Crystal & Symmetry & Case & expt. & Theory & Remark & Volume [Å³/atom] \\
\hline
ZnIn2SnN4 & I-4 & - & - & PBEsol & - & 14 \\
ordered BiSeI0.5Br0.5 & Pm & uniaxial strain ∥ [001]: +2.4% & - & LDA & - & 32 \\
Ba2CuAu & P63/mmc & uniaxial strain ∥ [1-100]: -1.5% & - & PBEsol & - & 36 \\
CsTaOI3Br & P1 & - & - & SevenNet-l3i5+D3(BJ) (machine-learned potential) & - & 33 \\
MgHfN2 & R-3m & - & - & SCAN0 & - & 11 \\
BaCuZnIn & R3m & - & - & PET-OMAD-S (machine-learned potential) & - & 25 \\
AlS & R-3m & - & - & rev-vdW-DF2 & - & 22 \\
Ge5Si3 & Cm & +1% biaxial strain in the (010) plane & - & LDA & - & 22 \\
Rb2ZrCl2I4 & C2/m & +1% (001) biaxial strain & - & PBEsol & - & 37 \\
Nb2O5 & C2/m & +1% uniaxial strain along [001] & unstrained Nb2O5 (C2/m): volume 14.64 Å³/atom (diffraction) & MS-B86bl & doubtful: it relaxed to a cell whose proportions differ from the given one's by over 8% & 18 \\
B1 ZnO & - & - & ZnO (P63mc): volume 11.90 Å³/atom (298 K, diffraction) & optB88-vdW & - & 10 \\
ordered PtI1.25Br0.75 & P1 & - & - & r²SCAN & - & 33 \\